Computed values

Crystal & Symmetry & Case & measured & Theory & Remark & Result \\
\hline
Si: silicon with 1 B and 1 F added, and 3 Si removed, in charge state −1, structure 090cbe & - & - & - & our DFT code (PBEsol) & - & E_rel (start = 0) -0.48 eV \\
PtSnSb & P2/m & - & - & r²SCAN & - & ρ 10.17 g/cm³; energy relative to competing phases 22 meV atom⁻¹; E_coh 4.30 eV/atom; density of states at the Fermi level 0.46 per eV per atom \\
NaTlMg₂Cl₆ & P3̄1m & - & - & r2SCAN+rVV10 & - & net magnetic moment μ 0.0 μ_B/atom \\
Cu₅TeCl₃ & R3m & - & - & r2SCAN+rVV10 & - & heat of formation -0.2 eV/atom \\
antimony in copper at +1 GPa and 250 °C & - & - & - & PBEsol barriers and modes in the five-frequency model & positive pressure is hydrostatic tension & log10 of the solute diffusion coefficient in cm²/s -18.10 \\
GaInAs₂ on +0%-strained Ga₂AsSb (anion first) & - & - & - & HSE06 with PBE spin-orbit shift and PBE potential alignment & positive if it keeps its carrier in the second material & VB offset 0.331 eV; ΔECB -0.226 eV \\
BaFe₂Al₉H₂ & Cmmm & - & - & r²SCAN & - & heat of formation -0.3 eV/atom \\
RuGa (B₂) (Ga richness: 0.8) & - & - & - & VASP (PBEsol) & - & ⟨γ⟩ 1.41 J/m2; {100} facet fraction 89.1 %; workfunction spread 97 meV; average surface stress f -1.52 N/m \\
Pt₂CuGa & P4/mmm & - & - & r²SCAN & - & heat of formation -0.5 eV/atom \\
HoPd2Si2 & I4/mmm & - & - & r²SCAN & 4f moments left out & net magnetic moment μ 0.0 μ_B/atom \\
BaIrBe₂ & R3̄m & - & - & r²SCAN & - & heat of formation -0.3 eV/atom \\
chromium monoboride (CrB) & Cmcm & - & volume 8.50 Å³/atom (diffraction) & r²SCAN & - & cell volume per atom 8 Å^3/atom \\
2H-BP (thickness 10 µm, doping 2e15 cm⁻³) & - & - & - & VASP (mBJ) & an upper limit & log₁₀ J_tun at breakdown -20 A/cm² \\
dimagnesium silicide (Mg₂Si) & Pnma & (100)-oriented surface & - & RPBE & - & RPBE ΔE_ads(*H) 0.19 eV \\
OV⁰ defect in cubic SiC with one carbon atom in a back position at a strain of (−1, −1, 0)% & - & - & - & our DFT code (r2SCAN) & - & zero-phonon energy E_ZPL 1.444 eV; Huang–Rhys vibronic coupling parameter S 1.58; τ_rad 18.9 ns \\
DCPA (CaHPO₄) & Cc & - & CaHPO4 (monetite, triclinic, P-1): density 2.89 g/cm³ (single crystal, 298 K, calculated from X-ray cell) & r²SCAN & - & ρ 2.99 g/cm³ \\
GaSb (dopant: Zn, doping density: 10^18.5/cm³, growth: 700 °C at anion share 0.85) & - & - & - & HSE (33% exact exchange) defect energies in mass action & in holes, at the solubility limit & log10 of the doping limit in cm⁻³ 20.52 \\
0.9 µm of Ga2AsP, doped to 1e15 cm⁻³ & - & - & - & diode avalanche simulation with ionisation coefficients from HSE06-matched PBE bands and PBE phonons & - & breakdown voltage (BV) 39.7 V \\
Ru: the Ru(0001) surface with 4 N added, structure 4b0bba & - & - & - & our DFT code (PBEsol) & - & E_rel (start = 0) -2.85 eV \\
RaRh & P6₃/mmc & - & - & r²SCAN & - & cell volume per atom 32 Å^3/atom \\
BaInGeH(101̄4) & R3̄m & - & - & r2SCAN+rVV10 & - & surface energy 0.5 J/m2 \\
NaYS2 & R-3m & - & - & HSE06 & - & calculated minimum direct band gap 4.15 eV \\
SmNiBi₂ & P2₁/m & - & - & r²SCAN & 4f moments left out & net magnetic moment μ 0.0 μ_B/atom \\
CaRh₃ & R3̄m & - & - & r²SCAN & - & cell volume per atom 17 Å^3/atom \\